DFT results

Crystal, Symmetry, System, Functional, Volume [Å³/atom], experimental value
Mg4Pt3AuAl2, C2, -, DFT (PBEsol), 18, -
SrZn2Pd3, P6/mmm, -, AM05, 18, -
Na2InPS4, I-42m, -, DFT (LDA), 23, -
RbK5P2, P3m1, +0.75% biaxial strain in the (0001) plane, DFT (r2SCAN), 36, -
TiTa2Nb5, I4/mmm, -, DFT (r2SCAN), 18, -
Mg2LaHg2, Fmmm, -, DFT (r2SCAN), 25, -
MgIr2Sn2, P-3m1, -, SOGGA11, 19, -
Pt3Ag, Cmmm, -, PET-MAD-S 1.6 (machine-learned potential), 16, Pt3Ag (Pm-3m): volume 14.83 Å³/atom (diffraction)